First-principles data

DFT-r2SCAN run on Cr2 In1 Mo3 V6 (Immm, no. 71), at 6 GPa finished: cell volume per atom = 14 Å^3/atom
DFT-PBEsol run on Mg1 Se2 Te1 Zn2 (P3m1, no. 156) finished: cell volume per atom = 25 Å^3/atom
DFT-r2SCAN run on K2Ge2Br4ICl (Pm) finished: cell volume per atom = 35 Å^3/atom
DFT-r2SCAN run on Y4S3O4 (Amm2), at 4.5 GPa finished: cell volume per atom = 16 Å^3/atom
MEAM (force field) run on Co1 Cr8 (I4/mmm, no. 139), uniaxial [100] strain of -2.4% finished: cell volume per atom = 12 Å^3/atom
MACE-MPA-0 (machine-learned potential) run on titanite-type CaGe2O5 (C2/c, no. 15), at 4 GPa finished: cell volume per atom = 12 Å^3/atom [measured: CaGe2O5 (P1) at ambient pressure: volume 11.28 Å³/atom (diffraction)]
DFT (LDA) run on Hf1 K2 O6 Ta1 (P4/mmm, no. 123) finished: cell volume per atom = 13 Å^3/atom
HISS run on C1 O2 Zr6 (P-31m, no. 162) finished: cell volume per atom = 16 Å^3/atom
DFT-PBEsol run on Ir5 Ni1 (Cmmm, no. 65) finished: cell volume per atom = 14 Å^3/atom
BEEF-vdW run on Ru1 Ti3 (Fm-3m, no. 225), at 2.5 GPa finished: cell volume per atom = 15 Å^3/atom
PET-OMAD-S (machine-learned potential) run on Ca3Ti2O7 (Cmc21), +1.5% biaxial strain in the (001) plane finished: cell volume per atom = 12 Å^3/atom
DFT-HSE06 run on Cl6 Cs2 Re1 (Fm-3m, no. 225) finished: cell volume per atom = 32 Å^3/atom [measured: volume 29.96 Å³/atom (diffraction)]
DFT-PBEsol run on Co4 Sc2 Ti1 Zr1 (P4/mmm, no. 123), (100) biaxial strain, ε = +2.4% finished: cell volume per atom = 15 Å^3/atom
HSE06+D3 run on Kr (Fm-3m, no. 225) finished: cell volume per atom = 55 Å^3/atom
DFT-HSE06 run on S3 Sb2 (R-3c, no. 167), at 1.5 GPa finished: cell volume per atom = 26 Å^3/atom [measured: S3 Sb2 (Pnma) at ambient pressure: volume 24.16 Å³/atom (diffraction)]
DFT-PBEsol run on CsSnBiBr6 (P-31m) finished: cell volume per atom = 40 Å^3/atom